Compound  Symmetry  System  Theory  Calculated Eg [eV]  experimental value
CaSc2O4  Pnma  -  DD-RSH-CAM  6.65  -
stannite Cu₂HgGeTe₄  -  -  r²SCANh  0.37  -
LuZr₅Ge₄ (lutetium zirconium germanide)  No. 38  -  r2SCAN  0.00  -
Ca₃Ru₄Ga₄ intermetallic  No. 217  -  r2SCAN  0.00  -
α-Bi2O3  P21/c  -  HSE06  3.37  band gap 2.85 eV (α, monoclinic)
YMoF6  R-3  -  r²SCAN+U  5.02  -
AgCdGaTe₃ (silver cadmium gallium telluride)  No. 8  -  QSGW  1.14  -
ε-In₂S₃  -  -  HSE06  1.39  In2S3 (I41/amd): band gap 1.96 eV
MgB12C2  Pm  -  HSE06  2.12  -
ZnTiF₆ (zinc titanium fluoride)  No. 148  -  HSE06  6.55  -
ZnAl₂GeN₄  No. 31  -  HSE06  4.42  -
CdAlAsSe  No. 160  -  evGW0  2.43  -
Hf₃TiN₄ (hafnium titanium nitride)  No. 166  -  HSE06  0.00  -
V₅Ga₂C₃ (vanadium gallium carbide)  No. 166  -  PBEsol  0.00  -
Cu4ZrS4  I-42m  -  HSE06  2.81  -
Bi₂GeO₅  No. 36  -  DD-r²SCANH with spin-orbit coupling  4.19  Bi2GeO5 (orthorhombic, Cmc21): optical gap 3.35 eV (powder, nanostructure, from absorption edge near 370 nm, nanosheet microflowers, UV-vis diffuse reflectance)
SrZrO₃ (strontium zirconium oxide)  No. 62  ISPIN = 1  r²SCAN+rVV10  4.30  -
Sc₂Te (scandium telluride)  No. 62  -  r2SCAN  0.00  -
Ca₂GaPbN (calcium gallium lead nitride)  No. 11  -  HSE06  0.00  -
InCrO₃ (indium chromium oxide)  No. 148  -  r2SCAN  2.17  -
Ga₃SiCN₃  No. 6  -  HSE06+D3  4.03  -
HfZrN2  R-3m  -  revTPSS  0.00  -
Ag₂CdSiTe₂Se₂  No. 5  -  G0W0 with spin-orbit coupling  1.59  -
Cs2NaAsBr6  Fm-3m  -  r²SCAN+rVV10  2.72  -
HfPd₁₂Sn₃ intermetallic  No. 123  -  r2SCAN  0.00  -
Bi₂InO₅ (bismuth indium oxide)  No. 62  -  r2SCAN  0.00  -
Sc₂ZrTi₂N₆ (scandium zirconium titanium nitride)  No. 63  -  HSE06  0.33  -
Ba₃Nb₄O₁₃ (barium niobium oxide)  No. 15  -  r2SCAN  4.68  -
Fe3Al2Si4  Cmcm  -  HSE06  0.00  -
Sr₂GeSe₄  No. 40  -  HSE06  2.75  band gap 2.0 eV (optical)
GeBrF  No. 62  -  r²SCAN+rVV10  3.57  -
Zr₂₄P₈H  No. 3  -  r²SCAN+rVV10  0.00  -